WC gives the (11-20) Y2InP surface [No. 166] (film thickness 3.9 Å) (remark: doubtful) a D(E) averaged from about 0.2 eV below to about 0.2 eV above EF of 0.831 states/eV per atom.
SevenNet-0 (machine-learned potential) gives Ce4Cu4O4Te3S [No. 107] a bulk modulus of 70 GPa.
PBEsol gives a (100)-oriented slab of Pd4Au5 (~8 Å thick ({110} of the parent cubic lattice), outermost Au replaced by Zn) a workfunction of 4.72 eV.
PBEsol gives Y8P3Se4S [R-3m] a D(E) averaged from about 0.4 eV below to about 0.4 eV above EF of 0.336 states/eV per atom.
HSE06 gives the (010) Pd4CuSn surface [No. 12] (film thickness 4.3 Å) a workfunction of 4.63 eV.
PET-OMat-S+D3(BJ) (machine-learned potential) predicts that double perovskite La2FeCoO6 [No. 148] has a cell volume per atom of 11.5 A^3/atom.
MACE-MPA-0 (machine-learned potential) predicts that a neutral Cu interstitial in LaAuS2 [Pbcm] (32-atom cell, from the pure elements) has an E_f of 0.68 eV.
HSE06 gives substitutional B on the Si site (site 3 of 4) in Ge5Si2 [No. 8] (substitution level 1/12) (remark: doubtful: it includes the strain energy of another functional's geometry) a substitution energy of 1.31 eV.
HSE06 gives Zr3Ta4C7 [No. 8] a D(E) averaged from about 0.4 eV below to about 0.4 eV above EF of 0.218 states/eV per atom.
r2SCAN predicts that the (010) surface of Ba6PtAs2 [C2/m] (9.2 Å film) has a D(E) averaged from about 0.2 eV below to about 0.2 eV above EF of 0.653 states/eV per atom.
r2SCAN gives the (10-10) LaIrSb surface [No. 189] (film thickness 12.9 Å) a D(E) averaged from about 0.2 eV below to about 0.2 eV above EF of 0.449 states/eV per atom.
r2SCAN gives LiCrCoIO6 [No. 146] (remark: doubtful: it includes the strain energy of another functional's geometry) an E_form of -1.27 eV per atom.
r2SCAN-L predicts that Heusler ScPd2Sn [No. 225] (remark: doubtful: it includes the strain energy of another functional's geometry) has an E_form of -0.82 eV per atom.
PET-OMat-S (machine-learned potential) predicts that ordered In0.2Al0.8N [No. 82] has a cell volume per atom of 11.6 A^3/atom.
PBEsol+DMFT predicts that the (010) Fe2Nb2O7 surface [No. 12] (film thickness 12.1 Å) has a theoretical band gap Eg of 1.61 eV.
HSE06+D3(BJ) gives the neutral Te vacancy (next to 3 Sb) in BiSb2Te3 [No. 164] (48-atom supercell, referenced to the pure elements) (remark: doubtful: it includes the strain energy of another functional's geometry) an E_f of 2.39 eV.
HSE06 predicts that neutral interstitial H in CaPt4Ge2 [No. 136] (28-atom host supercell) has a D(E) averaged from about 0.4 eV below to about 0.4 eV above EF of 0.326 states/eV per atom.
r2SCAN gives Mn2FeAl [Fm-3m] (remark: not the ground state) a D(E) averaged from about 0.4 eV below to about 0.4 eV above EF of 0.774 states/eV per atom, a spin polarization ratio near the Fermi energy of -8.45 % and a largest local spin magnetic moment μ_spin of 3.178 Bohr magnetons.
PBEsol gives HfMoAs [P31m] a D(E) averaged from about 0.4 eV below to about 0.4 eV above EF of 0.425 states/eV per atom.
optB88-vdW predicts that a (100)-oriented slab of TaRu2Ge (~8 Å thick, indexed on the ordered crystal's axes, outermost Ru replaced by Os) has a D(E) averaged from about 0.2 eV below to about 0.2 eV above EF of 0.666 states/eV per atom.
GAM predicts that ScFeO3 [No. 62] has a D(E) averaged from about 0.4 eV below to about 0.4 eV above EF of 0.311 states/eV per atom, a spin polarization ratio near the Fermi energy of -59.11 % and a largest local spin magnetic moment μ_spin of 4.022 Bohr magnetons. In the lab, ScFeO3 (R3c) shows an ordered moment of 3.71 μB (for Fe, 5 K, neutron powder diffraction).
rVV10 predicts that the neutral S vacancy (site 3 of 7) in ZrSn3S7Se [No. 6] (36-atom host supercell) has a theoretical largest Eg near the Fermi energy of 0.448 eV and a theoretical HOMO-LUMO energy gap ΔEHL of 0.448 eV.
HSE06 predicts that the (100) Cs2PbCl2At2 surface [No. 139] (film thickness 8.5 Å) has a theoretical band gap Eg of 2.98 eV.
PBEsol gives LaC8 [No. 191] a cell volume per atom of 11.1 A^3/atom.
r2SCAN gives WPt2Si3 [No. 26] an E_form of -0.55 eV per atom.
optB86b-vdW predicts that substitutional Cd on the Ag site (next to 6 Ag and 6 Pt) in Pt2Ag3 [No. 166] (substitution level 1/21) has a D(E) averaged from about 0.4 eV below to about 0.4 eV above EF of 0.401 states/eV per atom.
PBEsol predicts that ordered Hf0.75Zr0.25O2 [No. 111] has a cell volume per atom of 10.9 A^3/atom.
MACE-MPA-0 (machine-learned potential) predicts that substitutional Al on the Si site in Ag2In2SiS6 [No. 9] (substitution level 1/4) has a substitution energy of -0.26 eV.
r2SCAN predicts that Y at a substitutional site (14-fold site) in beta-tungsten (substitution level 1/32) has a D(E) averaged from about 0.4 eV below to about 0.4 eV above EF of 0.453 states/eV per atom.
HSE06 gives the (110) surface of Hf2RhZn [P4/mmm] (4.6 Å film) (remark: doubtful: it includes the strain energy of another functional's geometry) a surface energy γ of 1.76 J/m2.
r2SCAN gives AgNiSO4F [No. 2] a largest local spin magnetic moment μ_spin of 1.721 Bohr magnetons.
r2SCAN predicts that manganese [No. 63] has a cell volume per atom of 10.5 A^3/atom. Measurements on Mn (I-43m) find a volume of 12.20 Å³/atom (diffraction).